DFT results

crystal & space group & case & method & volume per atom [Å³ per atom] & lab value \\
\hline
La₂PtSi₆ & Amm2, no. 38 & (001) biaxial strain, ε = -2.4% & PET-OMat-S (machine-learned potential) & 19.9 & - \\
Y3Os4Fe4C6 & Fmmm & - & GGA-PBE & 12.2 & - \\
SnO2 & P3221 & - & PET-MAD-S 1.6 (machine-learned potential) & 16.8 & SnO2 (P42/mnm): volume 11.91 Å³/atom (diffraction) \\
In₂MgPb & P6₃/mmc, no. 194 & - & TPSS & 28.8 & - \\
Li2NiTa2O7 & Cmcm & - & PBE+U & 11.4 & - \\
CoNiPt₂ & Cmmm, no. 65 & - & EAM (force field) & 12.8 & - \\
Ni₄SeTe₃ & P4mm, no. 99 & - & rev-vdW-DF2 & 19.6 & - \\
CdHgSe₄Zn₂ & P3m1, no. 156 & - & Stillinger-Weber (force field) & 25.2 & - \\